Calculated properties

We ran PBEsol on ZrPtAg2 (Cmcm) (on the lattice of ZrPtPd2) and found that its phonon-limited resistivity at 300 K is 55.3 μΩ cm. We ran r2SCAN on AuCa₄ (No. 221) and found that its phonon-limited resistivity at 300 K is 16.4 μΩ cm. When Al₂NiPt (No. 123) is calculated with PBEsol, the phonon-limited resistivity at 300 K is 12.5 μΩ cm. We ran PBEsol on CaAg2Si2 (I4/mmm) and found that its phonon-limited resistivity at 300 K is 8.3 μΩ cm. We ran PBEsol on Zn₂AgAu₂Sr (No. 164) and found that its phonon-limited resistivity at 300 K is 11.3 μΩ cm. When Al₄ScY (No. 216) is calculated with PBEsol, the phonon-limited resistivity at 300 K is 26.1 μΩ cm. When ZnPd₃In₂ (No. 123) is calculated with r2SCAN, the phonon-limited resistivity at 300 K is 10.6 μΩ cm. When NbZr₂C₃ (No. 139) is calculated with r2SCAN, the phonon-limited resistivity at 300 K is 24.5 μΩ cm. When Al₃PdIr₂Zr₃ (No. 189) is calculated with PBEsol, the phonon-limited resistivity at 300 K is 53.1 μΩ cm. When Cu₃YCa₂ (No. 123) (on the lattice of Ca2YZn3) is calculated with PBEsol, the phonon-limited resistivity at 300 K is 28.0 μΩ cm. When HfV3Si2C2 (P3m1) is calculated with r2SCAN, the phonon-limited resistivity at 300 K is 45.2 μΩ cm. We ran PBEsol on WC-type NbN (No. 187) (-1% biaxial strain in the (10-10) plane) (remark: doubtful) and found that its phonon-limited resistivity at 300 K is 27.0 μΩ cm. As measured, unstrained NbN (phase not stated) has a resistivity of 60 μΩ cm (293 K). When V (No. 229) is calculated with PBEsol, the phonon-limited resistivity at 300 K is 24.2 μΩ cm. Experimentally, it has a resistivity of 19.7 μΩ cm (polycrystal, 293 K, handbook value). When AuIn2 (P4/mmm) is calculated with PBEsol, the phonon-limited resistivity at 300 K is 16.4 μΩ cm. As measured, AuIn2 (Fm-3m) has a resistivity of 6.3 μΩ cm (273 K). When InZrMg₂ (No. 123) is calculated with r2SCAN, the phonon-limited resistivity at 300 K is 17.1 μΩ cm. We ran r2SCAN on Sc₃S₂ (No. 166) and found that its phonon-limited resistivity at 300 K is 88.6 μΩ cm. When AlSc₃ (No. 139) is calculated with PBEsol, the phonon-limited resistivity at 300 K is 51.6 μΩ cm. When RhTa (No. 11) is calculated with r2SCAN, the phonon-limited resistivity at 300 K is 23.6 μΩ cm. We ran PBEsol on Sn₂Ag₃Pd₃ (No. 187) and found that its phonon-limited resistivity at 300 K is 14.7 μΩ cm. We ran r2SCAN on SnAl₃Ru₄ (No. 47) (on the lattice of Ru4Al3Ge) and found that its phonon-limited resistivity at 300 K is 8.9 μΩ cm. We ran PBEsol on ZnAuTi₂ (No. 139) (on the lattice of Ti2PdZn) and found that its phonon-limited resistivity at 300 K is 19.9 μΩ cm. When In₂WTi₃ (No. 123) is calculated with PBEsol, the phonon-limited resistivity at 300 K is 70.0 μΩ cm. We ran PBEsol on NiZr₂P (No. 38) and found that its phonon-limited resistivity at 300 K is 55.2 μΩ cm. When Ga₄Rh₃Ru (No. 123) is calculated with PBEsol, the phonon-limited resistivity at 300 K is 11.1 μΩ cm.